We ran PBEsol on La2YNi9 (R-3m) (+3.38% shear strain between [0001] and [1-100]) and found that its calculated energy band gap is 0.00 eV.
When Sr2AgGa (R3m) (at the lattice parameters of Sr2CuGa) is calculated with PBEsol, the DOS within ~0.2 eV of EF is 0.914 states/eV per atom and the average Fermi velocity is 3.090 10⁵ m/s.
When In4Al2P3Sb2As (R3) (biaxial ε∥ = -1.5%, (10-10) plane) is calculated with GW (G0W0@r²SCAN), the calculated energy band gap is 0.53 eV.
When Ag (Fm-3m) (+0.75% biaxial strain in the (111) plane) is calculated with HSE06 (remark: doubtful: the k-mesh, or the interpolation on it, may be too coarse), the ΔE vs. the undeformed cell is -0.091 meV per atom and the mean in-plane stress σ∥ (positive = tensile) is 0.293 GPa.
When FePd2Co2Pt4 (Cm) is calculated with r2SCAN, the crystallographic density Dx is 15.19 g/cm3, the ⟨dNN⟩ is 2.660 angstrom, the lattice parameter a is 8.561 angstrom, the length of lattice vector b is 3.817 angstrom, the c is 8.176 angstrom and the lattice angle β of the conventional cell is 107.3 °.
We ran PBEsol on CaRuC (P4/nmm) and found that its bulk modulus K is 57 GPa.
When Na2O (R-3m) is calculated with PBEsol, the atomic volume is 16.6 A^3/atom. Experiment gives Na2O (Fm-3m) a volume of 14.25 Å³/atom (diffraction).
We ran HSE06 on HgZnSe2 (Pmc21) and found that its calculated energy band gap is 0.93 eV.
When YBa2Ag3O6 (P4/mmm) is calculated with HSE06, the calculated energy band gap is 0.00 eV.
When Hf2CAs (P63/mmc) is calculated with r2SCAN, the bulk modulus K is 181 GPa.
We ran BLYP+D3(BJ) on SeO2Cl2 (Fdd2) (pressure: 4 GPa) (remark: doubtful: it relaxed to a cell whose proportions differ from the given one's by over 8%) and found that its CBM effective mass is 0.48 m_0.
When orthorhombic antimony triselenide (shear strain of +4.5% between the [001] and [010] directions) is calculated with HSE06+D3, the ⟨dNN⟩ is 2.619 angstrom, the min. Se–1NN distance is 2.581 angstrom and the longest Se–neighbour distance in the first coordination sphere is 2.790 angstrom.
We ran rVV10 on C8H18N2Te4 (C2/m) and found that its CBM effective mass is 1.21 m_0.
We ran TM on Pd8TeS (P-4) (shear strain of +1.5% between the [110] and [001] directions) and found that its DOS within ~0.2 eV of EF is 0.490 states/eV per atom.
When Ga4Al3P6As (R3m) (biaxial ε∥ = -0.5%, (10-10) plane) is calculated with PET-OMAD-S (machine-learned potential), the ΔE vs. the undeformed cell is 0.508 meV per atom and the mean in-plane stress σ∥ (positive = tensile) is -0.788 GPa.
When Mg4Pd3In (P4/mmm) is calculated with r2SCAN, the lattice parameter a is 4.480 angstrom, the c is 6.798 angstrom, the crystallographic density Dx is 6.466 g/cm3 and the ⟨dNN⟩ is 2.770 angstrom.
We ran r²SCAN+SOC on Y4RuNi3 (I4/mmm) and found that its DOS within ~0.4 eV of EF is 0.594 states/eV per atom.
When MnIr2Zn (Fm-3m) is calculated with PBEsol (remark: not the ground state), the calculated energy band gap is 0.00 eV.
When Fe4IrAl5 (P4/mmm) (biaxial ε∥ = +0.8%, (001) plane) is calculated with PBEsol, the lattice parameter a is 2.906 angstrom, the c is 14.21 angstrom, the crystallographic density Dx is 7.617 g/cm3, the ⟨dNN⟩ is 2.486 angstrom, the min. Al–1NN distance is 2.469 angstrom and the longest Al–neighbour distance in the first coordination sphere is 3.126 angstrom.
We ran SCAN+rVV10 on Nb2Os3Sn2 (R3m) and found that its strong-absorption edge at α = 10 × 10⁴ cm⁻¹ is 1.428 eV, its 589 nm reflectivity is 55.21 %, its refractive index at 589 nm is 5.862, its extinction coefficient at 589 nm is 2.295, its refractive index at 193 nm is 1.597 and its extinction coefficient at 193 nm is 2.697.
When TiVFeCo (F-43m) is calculated with WC, the DOS within ~0.2 eV of EF is 0.963 states/eV per atom, the average Fermi velocity is 2.288 10⁵ m/s, the spin polarization P close to the Fermi level is 62.27 % and the largest on-site spin moment is 1.088 μB.
We ran HSE06 on Au2HgSiSe3Te (Cm) (at the lattice parameters of Ag2HgSiSe3Te) (remark: doubtful) and found that its calculated smallest direct gap is 0.496 eV.
We ran HSE06 on KFeO3 (R-3) and found that its magnetic moment per atom is 0.00 μ_B/atom.
We ran r2SCAN on TaPd9Ga2 (I4/mmm) (ordered I4/mmm structure with 56% unlike-atom pairs) and found that its crystallographic density Dx is 11.91 g/cm3, its ⟨dNN⟩ is 2.721 angstrom, its lattice parameter a is 5.534 angstrom and its c is 23.28 angstrom.
We ran optB88-vdW on NaYSSe (R3m) and found that its atomic volume is 24.1 A^3/atom.
When La2NOCl (P3m1) is calculated with PBEsol, the VRH shear modulus G is 33.28 GPa, the isotropic Young's modulus in the Voigt–Reuss–Hill (VRH) scheme is 86.57 GPa, the elastic stiffness c11 is 139.0 GPa, the elastic stiffness c12 is 79.96 GPa and the elastic stiffness c13 is 40.61 GPa.
We ran PBEsol on KFeAlH6 (P312) (at the lattice parameters of KOsAlH6) and found that its CBM effective mass is 1.35 m_0.
We ran TASK on CsICl6 (R-3) (biaxial ε∥ = -4.5%, (0001) plane) and found that its median energy of optical transitions is 5.663 eV.
When LaF3 (P63/mmc) (+2% uniaxial strain along [0001]) is calculated with QSGW, the strong-absorption edge at α = 10 × 10⁴ cm⁻¹ is 13.02 eV, the 589 nm reflectivity is 4.342 %, the refractive index at 589 nm is 1.526, the extinction coefficient at 589 nm is 0.000, the refractive index at 193 nm is 1.577 and the extinction coefficient at 193 nm is 0.000. In the lab, unstrained LaF3 (P-3c1) shows a refractive index of 1.6 (single crystal, at 550 nm, birefringent).
When LaAlS3 (R-3c) is calculated with PBEsol, the ΔHf is -1.62 eV atom⁻¹.
We ran SevenNet-l3i5 (machine-learned potential) on MgY2Ni4Si3 (P-4m2) (+1.5% biaxial strain in the (110) plane, other dimensions held) and found that its ΔE vs. the undeformed cell is 5.710 meV per atom and its mean in-plane stress σ∥ (positive = tensile) is 3.790 GPa.
We ran PET-OMAD-S (machine-learned potential) on Mg2Zn4S5Te (P3) and found that its elastic stiffness c44 is 20.34 GPa, its Poisson's ratio (Voigt–Reuss–Hill average) is 0.333, its longitudinal sound speed in the polycrystalline material is 4.948 km/s, its transverse sound velocity vt of the polycrystalline aggregate is 2.478 km/s and its Debye temperature from elastic wave velocities is 297.2 K.